Computed values

With r2SCAN meta-GGA, we obtain for a bismuth-for-antimony substitution (Bi_Sb) in famatinite Cu3S4Sb [No. 121] (site fraction 1/4) an a-axis lattice constant of 5.387 Å, a c-axis lattice parameter of 10.80 Å, a mean dopant–neighbour distance over the 4 closest atoms of 2.608 Å and a ΔV/V (per-atom volumes) of 1.165 %.

With DFT (PBEsol), we obtain for a (0001) thin film of Au4Nb (roughly 12 Å in thickness, corresponding to a {111} face of the cubic parent) an a-axis lattice constant of 2.887 Å and a ⟨d_NN⟩ of 2.866 Å.

With r2SCAN meta-GGA, we obtain for a silver-for-silicon substitution (Ag_Si) in hexagonal Si3Ti5 (site fraction 1/12) an a-axis lattice constant of 7.470 Å, a c-axis lattice parameter of 5.141 Å, a mean dopant–neighbour distance over the 11 closest atoms of 2.770 Å and a ΔV/V (per-atom volumes) of 1.217 %.

With DFT (PBEsol), we obtain for S substituting for O (site 2 of 3) in Li2FeAlO4 [Pmn21] (1 in 16) an a-axis lattice constant of 6.204 Å, a cell length b of 5.556 Å, a c-axis lattice parameter of 5.039 Å, a mean dopant–neighbour distance over the 4 closest atoms of 2.243 Å and a ΔV/V (per-atom volumes) of 3.659 %.

With r2SCAN meta-GGA, we obtain for a lithium-for-magnesium substitution (Li_Mg) in cubic Mg2OSc6 [No. 225] (site fraction 1/8) an a-axis lattice constant of 9.087 Å, a mean dopant–neighbour distance over the 12 closest atoms of 3.206 Å and a ΔV/V (per-atom volumes) of -0.307 %.

With r2SCAN meta-GGA, we obtain for monoclinic Ag4Se4Si [No. 8] an a-axis lattice constant of 9.115 Å, a cell length b of 9.030 Å, a c-axis lattice parameter of 6.654 Å, a crystallographic density D_x of 6.269 g/cm^3, a ⟨d_NN⟩ of 2.488 Å and an interaxial angle β in the conventional cell of 131.4 degrees.

Calculations on a tellurium-for-iodine substitution (Te_I) (site 3 of 3) in triclinic BrCuI3In [No. 1] (site fraction 1/15) with HSE06 hybrid DFT yield an a-axis lattice constant of 6.437 Å, a cell length b of 6.619 Å, a c-axis lattice parameter of 7.347 Å, a mean dopant–neighbour distance over the 2 closest atoms of 2.617 Å and a ΔV/V (per-atom volumes) of -0.758 %.

With r2SCAN meta-GGA, we obtain for Ba3Au2Zn2As4 [P-3m1] an a-axis lattice constant of 4.480 Å and a c-axis lattice parameter of 16.66 Å.

Calculations on Ca2Al2O5 [Ima2] with r2SCAN meta-GGA yield an a-axis lattice constant of 14.37 Å, a cell length b of 5.404 Å and a c-axis lattice parameter of 5.228 Å. Measurements on it find a = 14.469 Å (powder, Rietveld refinement, on the paper's own axes).

With r2SCAN meta-GGA, we obtain for a silver-for-iridium substitution (Ag_Ir) (site 2 of 3) in orthorhombic Ir5V3 [No. 38] (site fraction 1/20) an a-axis lattice constant of 4.337 Å, a cell length b of 5.435 Å, a c-axis lattice parameter of 9.366 Å, a mean dopant–neighbour distance over the 12 closest atoms of 2.748 Å and a ΔV/V (per-atom volumes) of 0.567 %.

Calculations on In5P2Sb3 [Cm] with r2SCAN meta-GGA yield an a-axis lattice constant of 7.705 Å, a cell length b of 4.454 Å and a c-axis lattice parameter of 18.43 Å.

Calculations on an indium-for-silicon substitution (In_Si) in orthorhombic PdSiTi [No. 62] (site fraction 1/8) with r2SCAN meta-GGA yield an a-axis lattice constant of 6.372 Å, a cell length b of 3.811 Å, a c-axis lattice parameter of 7.476 Å, a mean dopant–neighbour distance over the 9 closest atoms of 2.723 Å and a ΔV/V (per-atom volumes) of 2.929 %.

With r²SCAN+D3(BJ), we obtain for AgCuS6 [P-1] an a-axis lattice constant of 3.580 Å, a cell length b of 6.661 Å and a c-axis lattice parameter of 7.287 Å.

Calculations on a tin-for-antimony substitution (Sn_Sb) (5-fold site) in tetragonal Ir4MgSb3Sr2 [No. 115] (site fraction 1/12) with r2SCAN meta-GGA yield an a-axis lattice constant of 4.378 Å, a c-axis lattice parameter of 11.19 Å, a mean dopant–neighbour distance over the 5 closest atoms of 2.664 Å and a ΔV/V (per-atom volumes) of 0.138 %.

With HSE06 hybrid DFT, we obtain for P substituting for Se in NaHSe [Ama2] (1 in 16) an a-axis lattice constant of 7.526 Å, a cell length b of 6.481 Å, a c-axis lattice parameter of 6.325 Å, an average distance from the dopant site to its nearest neighbor of 1.428 Å and a ΔV/V (per-atom volumes) of 0.378 %.

Calculations on Rb2LaOsO6 [Fm-3m] with r2SCAN meta-GGA yield an a-axis lattice constant of 8.568 Å.

With r2SCAN meta-GGA, we obtain for Cs2InCl5 [I4mm] an a-axis lattice constant of 7.715 Å and a c-axis lattice parameter of 9.784 Å.

With rVV10, we obtain for a rhodium-for-hafnium substitution (Rh_Hf) in 1T-HfTe2 (site fraction 1/9) an a-axis lattice constant of 3.986 Å, a c-axis lattice parameter of 6.738 Å, a mean dopant–neighbour distance over the 6 closest atoms of 2.793 Å and a ΔV/V (per-atom volumes) of -1.540 %.

Calculations on monoclinic As5Ga7Sb2 [No. 8] with r2SCAN meta-GGA yield an a-axis lattice constant of 7.110 Å, a cell length b of 4.105 Å and a c-axis lattice parameter of 23.61 Å.

Calculations on tetragonal Co4Fe3Ge [No. 123] with r2SCAN meta-GGA yield an a-axis lattice constant of 4.029 Å and a c-axis lattice parameter of 5.699 Å.

With DFT (PBEsol), we obtain for MgSn5 [P-62m] an a-axis lattice constant of 5.685 Å, a c-axis lattice parameter of 5.429 Å, a crystallographic density D_x of 6.752 g/cm^3, a ⟨d_NN⟩ of 3.248 Å and a min. internuclear distance of 3.213 Å.

With r2SCAN meta-GGA, we obtain for a Bi atom occupying an Al lattice site in rhombohedral Al6 Ge5 [R-3c] (dopant: Bi, 4.17%) an a-axis lattice constant of 11.57 Å, a c-axis lattice parameter of 11.72 Å, a mean dopant–neighbour distance over the 5 closest atoms of 2.893 Å and a ΔV/V (per-atom volumes) of 2.045 %.

Calculations on a gallium-for-zinc substitution (Ga_Zn) in cubic PoZn [No. 216] (site fraction 1/16) with r2SCAN meta-GGA yield an a-axis lattice constant of 6.348 Å and a ΔV/V (per-atom volumes) of 1.124 %.

With r2SCAN meta-GGA, we obtain for tetragonal GeRu2Ta [No. 139] an a-axis lattice constant of 4.150 Å, a c-axis lattice parameter of 6.808 Å, a crystallographic density D_x of 12.91 g/cm^3, a ⟨d_NN⟩ of 2.684 Å and a min. internuclear distance of 2.684 Å.

With DFT (PBEsol), we obtain for trigonal N3U2 [No. 164] an a-axis lattice constant of 3.659 Å, a c-axis lattice parameter of 5.668 Å, a crystallographic density D_x of 13.09 g/cm^3, a ⟨d_NN⟩ of 2.275 Å and a min. internuclear distance of 2.215 Å. As measured, N3U2 (P-3m1) has a = 3.69, c = 5.83 Å (hexagonal) and a density of 12.46 g/cm³ (β, La2O3 type, X-ray density).

With r2SCAN meta-GGA, we obtain for a 2D slab of Hf2SSe5Ta an a-axis lattice constant of 3.651 Å, a cell length b of 19.05 Å and a separation of the outermost nuclei along the surface normal of 3.218 Å.

Calculations on a lithium-for-copper substitution (Li_Cu) in cubic Co4CuTa [No. 216] (site fraction 1/4) with r2SCAN meta-GGA yield an a-axis lattice constant of 6.627 Å, a mean dopant–neighbour distance over the 16 closest atoms of 2.798 Å and a ΔV/V (per-atom volumes) of 0.504 %.

Calculations on Se substituting for Te (site 3 of 3) in ZrTe3 [P21/m] (1 in 24) with r²SCAN+D3(BJ) yield an a-axis lattice constant of 5.897 Å, a cell length b of 3.918 Å, a c-axis lattice parameter of 10.17 Å, a mean dopant–neighbour distance over the 4 closest atoms of 2.971 Å and a ΔV/V (per-atom volumes) of -0.498 %.

With r2SCAN meta-GGA, we obtain for a calcium-for-strontium substitution (Ca_Sr) (site 1 of 2) in tetragonal O9RuSr3Zr2 [No. 123] (site fraction 1/6) an a-axis lattice constant of 4.077 Å, a c-axis lattice parameter of 12.21 Å, a mean dopant–neighbour distance over the 12 closest atoms of 2.884 Å and a ΔV/V (per-atom volumes) of -0.461 %.

Calculations on Ba substituting for Rb in RbTlBr3 [R-3] (1 in 6) with r2SCAN meta-GGA yield an a-axis lattice constant of 8.386 Å, a c-axis lattice parameter of 19.41 Å, a mean dopant–neighbour distance over the 6 closest atoms of 3.294 Å and a ΔV/V (per-atom volumes) of 2.298 %.

With DFT (PBEsol), we obtain for a cobalt-for-titanium substitution (Co_Ti) in D019 InTi3 [No. 194] (site fraction 1/18) an a-axis lattice constant of 5.816 Å, a c-axis lattice parameter of 4.690 Å, a mean dopant–neighbour distance over the 12 closest atoms of 2.846 Å and a ΔV/V (per-atom volumes) of -1.528 %.

With r2SCAN meta-GGA, we obtain for hexagonal Mg2Pd3Sn3 [No. 193] an a-axis lattice constant of 7.938 Å and a c-axis lattice parameter of 5.758 Å.